DFT results

A neutral Cu interstitial in Ge5Si9C2 (Pmm2) (32-atom cell, from the pure elements) was studied in r²SCAN-L (remark: doubtful: it includes the strain energy of another functional's geometry), where its energy of formation equals 1.91 eV.
A (010) film of Li2PbO3 (about 14 Å thick, with Sn for the outermost Pb) was studied in HSE06, where its electron affinity equals 4.48 eV.
Within mBEEF, In_{Se}^{×} (site 5 of 6) in In5Ga3Te2Se6 (P3m1) (relative to the pure elements, supercell of 48 atoms) (remark: doubtful: it includes the strain energy of another functional's geometry) is found to have an energy of formation of 2.39 eV.
Within r2SCAN, a RbAgInCl6(100) slab (C2) (film thickness 6.9 Å) is found to have a work function Φ of 6.93 eV.
Within r²SCAN+D3(BJ)-ATM, Na_{Zn} in ilmenite-type zinc metasilicate (R-3) (1 out of 8) is found to have a net spin magnetisation per cell of 1 μB and a maximum local spin moment of 0.062 μB.
Mg5Sc3 (I4/mmm) was studied in MACE-MPA-0 (machine-learned potential), where its bulk modulus K equals 48 GPa.
Within N12-SX, a CsNa5Bi2(11-20) slab (P3m1) (film thickness 5.4 Å) is found to have an electron affinity of 1.94 eV.
Within PBEsol, a Cu2ZnSiS3Se(010) slab (Cm) (film thickness 11.1 Å) is found to have an electron affinity of 4.02 eV.
A (110)-oriented film of VWFe2 (approx. thickness 8 Å, Ni instead of the outermost Fe) was studied in HSE12s, where its work function Φ equals 4.32 eV.
Within rVV10, a sheet of α-ZrNCl (Pmmn) (1 layer) is found to have a harmonic average of the effective mass of holes over crystal directions of 0.487 m₀.
Within HISS, Na10AsPO8Te2 (P-4m2) is found to have a m_e* of 0.38 m₀.
Sn substituting for Zr in Hf3Zr2C2N3 (C2/m) (1 in 6) was studied in r2SCAN, where its lattice parameter along the a axis equals 5.654 Å, its unit-cell edge length b equals 3.264 Å, its lattice constant c equals 13.44 Å, its average bond length at the dopant site (6 nearest neighbors) equals 2.291 Å and its lattice volume change on a per-atom basis equals 0.973 %.
TaSeS (Pm) was studied in r²SCAN+D3(BJ), where its theoretical density equals 7.836 g cm⁻³, its ⟨d_NN⟩ equals 2.496 Å, its lattice parameter along the a axis equals 5.886 Å, its unit-cell edge length b equals 3.408 Å, its lattice constant c equals 12.54 Å and its conventional unit cell angle β equals 100.1 degrees.
Al_{Zn}^{×} in Mg6ZnAl (P-6m2) (relative to the pure elements, supercell of 48 atoms) was studied in LDA, where its energy of formation equals 0.16 eV.
The (100) surface of HfTi2N2 (Immm) (6.2 Å film) was studied in r2SCAN, where its work function Φ equals 3.20 eV.
Within LDA, a sheet of CrTe2I (C2/m) (1 layer) is found to have an electron affinity of 4.61 eV.
Hg_{Cd} in Cd2SnBr6 (C2/m) (1 out of 8) was studied in r²SCAN+D3(BJ), where its substitution energy equals 1.58 eV.
Pb_{In} (6-fold site) in hexagonal ZIS (P-3m1) (1 out of 12) was studied in r²SCAN+D3(BJ), where its lattice parameter along the a axis equals 3.899 Å, its lattice constant c equals 24.75 Å, its average bond length at the dopant site (6 nearest neighbors) equals 2.826 Å and its lattice volume change on a per-atom basis equals 0.844 %.
Sn2PtSe6 (P-31m) was studied in vdW-DF2, where its E_f equals -0.31 eV/atom.
Within r²SCAN+D3(BJ), P (Amm2) is found to have a lattice parameter along the a axis of 3.247 Å, a unit-cell edge length b of 9.947 Å and a lattice constant c of 7.864 Å.
Within r2SCAN, the (001) surface of FeSeS (P213) (8.3 Å film) is found to have an electron affinity of 4.29 eV.
A (10-10) film of Sc3Ru2Ir (about 8 Å thick ({211} on the underlying cubic axes)) was studied in PBEsol, where its average DOS within approximately ±0.2 eV of the Fermi level equals 0.709 states/eV per atom.
Within HSE06, Al3InN4 (Pm-3m) is found to have a Debye temperature from elastic wave velocities of 885.4 K.
a TaMoAs2(10-10) slab (P-3m1) (film thickness 11.5 Å) was studied in HSE06 (remark: doubtful: it includes the strain energy of another functional's geometry), where its surface energy equals 1.53 J/m^2.
Within r2SCAN, V_{In}^{×} (site 2 of 3) in In3Al2P5 (Cm) (30-atom supercell) is found to have an avg. 1NN radial relaxation around the defect (+ outward, − inward) of -0.065 Å and a greatest distance moved by any host atom of 0.202 Å.
Within r2SCAN, Sc2CdS4 thiospinel is found to have an E_f of -1.83 eV/atom.
Within HSE06, an IrPTe(001) slab (Pbca) (film thickness 12.2 Å) is found to have a calculated E_gap of 1.13 eV.
Within PBEsol, cobalt carbodiimide (CoCN2) (P6_3/mmc) is found to have an average DOS within approximately ±0.4 eV of the Fermi level of 0.417 states/eV per atom.
α-lead dioxide was studied in r2SCAN, where its lattice parameter along the a axis equals 5.057 Å, its unit-cell edge length b equals 5.957 Å and its lattice constant c equals 5.489 Å. When it is measured, a = 4.948, b = 5.951, c = 5.497 Å (diffraction, on the paper's own axes).
As_{Si} (next to 5 Ni, 2 Pd and 2 Pt) in PtPd2Ni5Si4 (Pm) (1 out of 8) was studied in MACE-MPA-0 (machine-learned potential) (remark: doubtful: it relaxed to a cell whose proportions differ from the given one's by over 8%), where its substitution energy equals 0.94 eV.
Within r²SCAN+rVV10, Sc2RuBi (P4/mmm) is found to have an average DOS within approximately ±0.4 eV of the Fermi level of 0.341 states/eV per atom.
Ca3SO5 (Imm2) was studied in PBEsol, where its G_H equals 34.90 GPa, its VRH Young's modulus equals 90.82 GPa, its largest normal-mode wavenumber at the simulation cell's Brillouin-zone center equals 892.0 cm^-1, its ν_H equals 0.301, its speed of sound (longitudinal, polycrystalline) equals 6.342 km s⁻¹ and its polycrystalline transverse sound velocity equals 3.382 km s⁻¹.